Computed values

Crystal & Symmetry & Case & Theory & Remark & Result & experiment \\
\hline
B11 Ba4 F1 O20 & Cmc21 & - & optB86b-vdW & - & unit cell dimension a 18.878 Å; cell length b 10.679 Å; length of lattice vector c 8.621 Å & a = 18.811, b = 10.715, c = 8.603 Å (296 K, diffraction, on the paper's own axes) \\
γ-CuI & F-43m & - & revPBE & - & static dielectric constant ε_0 8.4 & static permittivity = 6.5 (experimental value quoted from Hanson et al.) \\
CaCl2-type CaBr2 & Pnnm & - & optB88-vdW & - & formation enthalpy -2.15 eV per atom & formation enthalpy = -682.8 kJ/mol, or -2.359 eV/atom \\
tetragonal TiBe12 & - & - & PBE0 & - & unit cell dimension a 7.315 Å; length of lattice vector c 4.123 Å & a = 7.35, c = 4.19 Å (D2b, alternative cell to larger D2a cell) \\
Cd1 Cu1 O6 Se2 & P21/c & - & r²SCAN+D4 & - & formation enthalpy -0.99 eV per atom & - \\
pyrochlore Y2Ti2O7 & - & on the r2SCAN structure & DD-RSH-CAM with spin-orbit coupling & - & calculated bandgap 5.66 eV & - \\
orthorhombic YFeO3 & - & - & revPBE+D3 & the highest polar mode's & ν_TO(Γ) 525 cm⁻¹ & - \\
chalcopyrite CdSnAs2 & I-42d & - & SCAN & - & elastic stiffness constant C33 76.6 GPa; elastic stiffness constant C44 34.4 GPa; elastic stiffness constant C66 34.0 GPa & - \\
Mn4 Nb2 O9 & P-3c1 & - & r²SCAN+D3 & D3 may have made this false & formation enthalpy -2.47 eV per atom & - \\
Fe1 O3 Si1 & Pbca & - & HSE06 & in its own antiferromagnetic order & magnetic moment per atom 0.00 μB/atom & - \\
elpasolite Cs2AgSbCl6 & - & on the r2SCAN+rVV10 structure & PBE0 & - & calculated bandgap 2.78 eV & - \\
beta-KBH4 & - & - & HSEsol & - & calculated minimum vertical gap between the valence and conduction bands 7.19 eV & - \\
CsCl-type CsI & Pm-3m & - & r²SCAN+rVV10 & - & bulk modulus 14 GPa & bulk modulus = 13 GPa (cubic, 293 K, polycrystal average from single-crystal data) \\
Li2SO4·H2O & P21 & - & revPBE+D3 & - & volume per atom 10.0 Å³ per atom & volume = 10.33 Å³/atom (diffraction) \\
B3 Cd4 Gd1 O10 & Cm & on the r2SCAN structure & HSE06 & - & calculated bandgap 3.70 eV & - \\
Ba2B10O17 & P-1 & - & r²SCANh & - & calculated bandgap 7.38 eV & - \\